Task: estimate the HSE06 result for cubic ZrC.
Answer: mean atomic volume 12.9 A^3/atom
In experiments on it, the volume is 12.98 Å³/atom (298 K, diffraction).

Task: estimate the r2SCAN result for LaBrClI [Pm] (3 + 3 superlattice).
Answer: mean atomic volume 32.4 A^3/atom

Task: estimate the PET-OMAD-S (machine-learned potential) result for NaAgCdSeS [P3m1] (2 + 2 superlattice).
Answer: mean atomic volume 22.3 A^3/atom

Q: What does LDA give for NbPd2 [Immm]?
A: The mean atomic volume is 14.9 A^3/atom.

Task: estimate the r2SCAN result for Cu2PdAuSn2 [I4mm] (1 + 1 superlattice).
Answer: mean atomic volume 17.3 A^3/atom

Q: What does HSE06 give for RbKBa2P2 [P-4m2] (1 + 1 superlattice)?
A: The mean atomic volume is 38.1 A^3/atom.

Task: estimate the OFR2 result for LiSePS [Pm].
Answer: mean atomic volume 18.8 A^3/atom

Q: What does GAM give for ScInN2 [P-421m] (2 + 2 superlattice)?
A: The mean atomic volume is 16.3 A^3/atom.

Task: estimate the r2SCAN result for A-Gd2O3.
Answer: mean atomic volume 14.2 A^3/atom
Experimentally, Gd2O3 (Ia-3) has a volume of 15.70 Å³/atom (diffraction).

Q: What does PBEsol give for In2Ga2P2AsSb [C2] (1 + 1 superlattice)?
A: The mean atomic volume is 25.3 A^3/atom.

Q: What does PET-OMat-S (machine-learned potential) give for MnV2Mo [Immm]?
A: The mean atomic volume is 13.3 A^3/atom.

Q: What does MACE-MPA-0 (machine-learned potential) give for Zr2SnPt [C2/m] (4 + 4 superlattice)?
A: The mean atomic volume is 21.4 A^3/atom.